Simulation summary

We ran PBEsol on In2Ga5P7 (R3m, no. 160) (uniaxial strain ∥ [1-100]: +1.5%) and found that its average volume per atom is 21.7 Å³/atom.

When Heusler Rh2CuSn (Fm-3m) is calculated with PET-OMat-S (machine-learned potential), the average volume per atom is 15.0 Å³/atom. Experimentally, it has a volume of 14.51 Å³/atom (diffraction).

When SrMnO3 (Pm-3m) is calculated with PBEsol (remark: not the ground state), the average volume per atom is 10.9 Å³/atom. As measured, SrMnO3 (P63/mmc) has a volume of 11.64 Å³/atom (diffraction).

When AlLa (Pm-3m, no. 221) is calculated with rev-vdW-DF2, the average volume per atom is 27.1 Å³/atom.

When B2 NiAl (Pm-3m) is calculated with SCAN, the average volume per atom is 11.6 Å³/atom. In the lab, NiAl (Pm-3m) shows a volume of 11.96 Å³/atom (diffraction).

We ran PBE+U on EuSrNb2O7 (Cmc21) and found that its average volume per atom is 14.5 Å³/atom.

When Ge3Si3N8 (R3) is calculated with PET-MAD-S 1.6 (machine-learned potential), the average volume per atom is 10.4 Å³/atom.

When TiNbAlC (P-6m2, no. 187) is calculated with optB88-vdW, the average volume per atom is 14.3 Å³/atom.

We ran rVV10 on HfTiIr2Si4 (Pm, no. 6) and found that its average volume per atom is 15.2 Å³/atom.

When rutile niobium dioxide is calculated with CHGNet 0.3.0 (machine-learned potential), the average volume per atom is 12.2 Å³/atom. In experiments on NbO2 (I41/a), the volume is 11.72 Å³/atom (diffraction).

We ran SevenNet-l3i5 (machine-learned potential) on ScAl3B2N6 (P3m1, no. 156) (at p = 8 GPa) and found that its average volume per atom is 9.4 Å³/atom.

We ran PBE on fcc gold and found that its average volume per atom is 18.2 Å³/atom. In experiments on it, the volume is 16.96 Å³/atom (diffraction).